## GaZn<sub>5</sub> (#155)
PET-OMat-S (machine-learned potential) results
cell volume per atom: 16.3 Å^3/atom

## SZn (#194)
PBEsol results
remark: doubtful: it includes the strain energy of another functional's geometry
formation enthalpy: -0.53 eV per atom
lab value: SZn (zinc blende, F-43m): formation enthalpy -203 kJ/mol (298 K)

## Li<sub>4</sub>O<sub>4</sub>Ti (#63), shear strain of +6.75% between the [001] and [010] directions
rigid-ion Morse (force field) results
energy difference ΔE with respect to the unstrained lattice: 5.993 meV per atom
shear stress τ: 2.813 GPa

## Bi<sub>2</sub>Se<sub>3</sub> (#62)
LDA results
calculated E<sub>g</sub>: 0.80 eV
lab value: Bi2Se3 (tetradymite type, R-3m): band gap 0.28 eV

## Al<sub>3</sub>Mg (#65), (001)-plane biaxial strain: -3%
PBE results
calculated E<sub>g</sub>: 0.00 eV

## AlAs<sub>2</sub>In<sub>2</sub>N (#156), P = 4.5 GPa
LDA results
cell volume per atom: 20.0 Å^3/atom

## MoO3 (Cmcm), +3.6% shear strain between [100] and [001]
rev-vdW-DF2 results
⟨d<sub>NN</sub>⟩: 1.802 Å
minimum first-shell coordination distance d<sub>min</sub> of Mo: 1.679 Å
largest Mo–ligand distance in the first coordination shell: 1.679 Å

## α-CTa<sub>2</sub>, -1.5% equibiaxial strain in (0001), other strain components zero
LDA results
lowest q = 0 optical phonon frequency ν<sub>opt</sub> (minus sign if imaginary): 137.1 cm-1

## AsIn (#225), at the lattice parameters of InSb
PBEsol results
remark: without LO-TO splitting
highest phonon wavenumber at q = 0 (without LO–TO splitting): 38 cm-1
lab value: unstrained AsIn (F-43m): highest zone-centre phonon 215 cm⁻¹ (polycrystal, far-infrared reflectivity)

## O<sub>9</sub>SW<sub>2</sub> (#65), P = 1.5 GPa
BLYP results
cell volume per atom: 13.9 Å^3/atom

## O<sub>6</sub>Pb<sub>2</sub>RuTi (#87), uniaxial ε_[001] = +1.6%, ε<sub>⊥</sub> = 0
PBEsol results
DOS within ~0.2 eV of E<sub>F</sub>: 0.305 states/eV per atom
spin polarisation near the Fermi level: -60.28 %
maximum local spin moment: 1.323 Bohr magnetons
energy difference ΔE with respect to the unstrained lattice: 2.483 meV per atom
uniaxial normal stress (compression negative): 4.606 GPa

## Ge<sub>6</sub>Se<sub>7</sub>Sn<sub>2</sub>Te (#6)
r2SCAN results
remark: doubtful: it includes the strain energy of another functional's geometry
formation enthalpy: -0.19 eV per atom